crystal & space group & case & theory & remark & result & experiment \\
\hline
In2Al5As4P3 & R3m, no. 160 & at 0.5 GPa & HSE & - & lattice constant a 4.024 Å; unit cell dimension c 69.23 Å; mass density 3.885 g/cm3; mean nearest-neighbour distance 2.446 Å; shortest Al–neighbor distance in the first coordination shell 2.368 Å; maximum first-shell bond length around aluminum 2.462 Å & - \\
MnBGe & P21/m, no. 11 & - & PET-OMat-S (machine-learned potential) & - & volume per atom 11.0 Å3/atom & - \\
BeHgZn2Se4 & R3m, no. 160 & - & r²SCAN & - & hole effective mass (harmonic mean over directions) 0.316 m_0 & - \\
Mg2SiGeP2As2 & P1, no. 1 & ordered P1 structure with 50% unlike-atom pairs & HSE & - & ΔEf -0.40 eV/atom & - \\
SnGe12C3 & Pm, no. 6 & - & vdW-DF-cx & doubtful: it includes the strain energy of another functional's geometry & ΔEf 0.44 eV/atom & - \\
Mn2Ga2S5 & P-3m1, no. 164 & nonmagnetic calculation & r2SCAN+rVV10 & - & lattice constant a 3.552 Å; unit cell dimension c 14.23 Å; mass density 4.374 g/cm3; mean nearest-neighbour distance 2.248 Å & Mn2Ga2S5 (trigonal, P-3m1): a = 3.72, c = 15.24 Å (single crystal), density 3.73 g/cm³ \\
Sn4Hg3PbSe2Te6 & Pm, no. 6 & - & GGA-PBEsol & - & mean bond length between the Hg site and its 6 nearest neighbours 3.033 Å & - \\
CaCu2O3 & Pmmn, no. 59 & under biaxial strain of -0.5% in the (001) plane & DFT-LDA & - & calculated E_gap 0.00 eV & - \\
FeGe2 & P42/mnm, no. 136 & - & SevenNet-l3i5 (machine-learned potential) & without LO-TO splitting & ω_max(Γ) 308 cm^-1 & - \\
ZnGa2SnO6 & R3 & +3% uniaxial strain along [11-20] & HSE & - & calculated Eg^dir 3.634 eV; energy relative to the unstrained structure 6.822 meV/atom; σ (uniaxial, tension positive) 7.125 GPa & - \\
Ta5WCr4 & P4/mmm, no. 123 & at 3 GPa & r2SCAN+rVV10 & - & mean density of states in a window of roughly ±0.2 eV centred on EF 0.920 states/eV per atom & - \\
Ni2CuSn4 & R-3m & - & OFR2 & - & mean density of states in a window of roughly ±0.2 eV centred on EF 0.357 states/eV per atom & - \\
Bi2Si3O9 & P63/m & -1.2% uniaxial strain along [1-100] & M11 & - & calculated E_gap 10.58 eV & - \\
Fe3SnGe & R-3m, no. 166 & parallel spin alignment & AM05 & - & mean density of states in a window of roughly ±0.2 eV centred on EF 0.617 states/eV per atom; spin polarisation in the vicinity of the Fermi level 1.09 %; highest spin magnetic moment among all atomic sites 1.946 Bohr magnetons & - \\
Pt2AgCu3 & P4/mmm, no. 123 & - & EAM (force field) & - & elastic stiffness constant C44 72.34 GPa; Poisson's ratio (Voigt–Reuss–Hill average) 0.350; polycrystalline longitudinal sound velocity 3.888 km s⁻¹; shear sound speed (polycrystalline) 1.865 km s⁻¹; Debye temperature from elastic wave velocities 262.7 K & - \\
CsRbCdNiF6 & F-43m & spins ferromagnetic & r²SCAN & - & net magnetization 0.20 μB per atom & - \\
C16H10ZnN4O2 & P-1, no. 2 & -1.2% [100] uniaxial strain & r2SCAN+D3(BJ) & - & hole effective mass (harmonic mean over directions) 2.298 m_0; energy relative to the unstrained structure 0.005 meV/atom; σ (uniaxial, tension positive) -0.093 GPa & - \\
Ni3AuSn2 & P6/mmm, no. 191 & ordered P6/mmm structure with 67% unlike-atom pairs & mBEEF & - & mean density of states in a window of roughly ±0.4 eV centred on EF 0.669 states/eV per atom & - \\
Hf3Br2Cl4 & P3m1 & -2.25% biaxial strain in the (0001) plane, other dimensions held & r2SCAN+D3(BJ) & - & hole effective mass (harmonic mean over directions) 0.556 m_0; average in-plane stress (tensile positive) -4.636 GPa & - \\
Sr2Ca2Sb2S & I4/mmm, no. 139 & shear strain of +4.5% between the [001] and [110] directions & r²SCAN & - & me* 0.28 m_0 & - \\
Ca2HfTiO6 & I4/m, no. 87 & +2.4% [100] uniaxial strain & vdW-DF2 & - & energy relative to the unstrained structure 4.150 meV/atom; σ (uniaxial, tension positive) 4.488 GPa & - \\
NbNi7 & Fm-3m, no. 225 & - & MACE-MPA-0 (machine-learned potential) & - & polycrystalline longitudinal sound velocity 6.136 km s⁻¹; shear sound speed (polycrystalline) 3.162 km s⁻¹; Debye temperature from elastic wave velocities 463.4 K & - \\
PbZn4S5 & I-4m2, no. 119 & - & GGA-PBEsol & - & ΔEf -0.67 eV/atom & - \\
D024 TiPt3 & P63/mmc & +0.5% biaxial strain in the (10-10) plane & GGA-PBEsol & - & volume per atom 14.9 Å3/atom & unstrained TiPt3 (P-3m1): volume 14.61 Å³/atom (diffraction) \\